Simulation summary

PtPbSeTe (P4/mmm) by PET-OMAD-S (machine-learned potential) -> bulk modulus 83 GPa
CsNaCl2 (R-3m) by PBE -> bulk modulus 16 GPa
SmNi2Si3 (P6/mmm) by PET-OMat-S (machine-learned potential) -> bulk modulus 130 GPa
AgCuAl (Imm2) by PBEsol -> bulk modulus 129 GPa
Hg2SSe (Cm) by Stillinger-Weber (force field) -> bulk modulus 59 GPa
Hf3TiNb2N6 (P-3m1) by PET-OMat-S (machine-learned potential) -> bulk modulus 265 GPa
Ti4CrFe2Co (R3m) by SevenNet-0 (machine-learned potential) -> bulk modulus 201 GPa
Rb2SeBr6 (Fm-3m), cell parameters taken from K2SeBr6 by r2SCAN -> bulk modulus 18 GPa
half-Heusler YNiBi by PW91 -> bulk modulus 81 GPa
BiGaO3 (Pm-3m) by PBE -> bulk modulus 172 GPa
Pt2AgIn (P4/mmm) by PBEsol -> bulk modulus 186 GPa
InGaAlAs3 (P3m1), on the lattice of InGaAlSb3 by PBEsol -> bulk modulus 18 GPa
Zn2WGeO6 (R3) by PET-OMAD-S (machine-learned potential) -> bulk modulus 106 GPa
AuAg2PdIn (R3m) by SevenNet-l3i5 (machine-learned potential) -> bulk modulus 94 GPa
Ag2Se (Cmce) by r2SCAN (remark: doubtful: it relaxed to a cell whose proportions differ from the given one's by over 8%) -> bulk modulus 65 GPa
InGaAl2S6 (R3) by MACE-MPA-0 (machine-learned potential) -> bulk modulus 86 GPa
Pb3MgSe4 (R-3m) by PBE -> bulk modulus 50 GPa
W by r2SCAN -> bulk modulus 320 GPa; vs expt.: bulk modulus 323.2 GPa (298 K, isothermal)
Li (Im-3m) by PBEsol -> bulk modulus 14 GPa; vs expt.: bulk modulus 11.6 GPa (300 K)
Li3Ga (Fm-3m) by LDA -> bulk modulus 32 GPa
Pb2GaNbO6 (P4/mmm) by PBEsol -> bulk modulus 179 GPa
CoPt2Al2 (Imm2) by EAM (force field) -> bulk modulus 173 GPa
layered hexagonal AlN (P63/mmc) by AM05 -> bulk modulus 214 GPa; vs expt.: AlN (wurtzite, P63mc): bulk modulus 208 GPa (powder, high-pressure XRD)
NiAg (P4/mmm) by PBE -> bulk modulus 132 GPa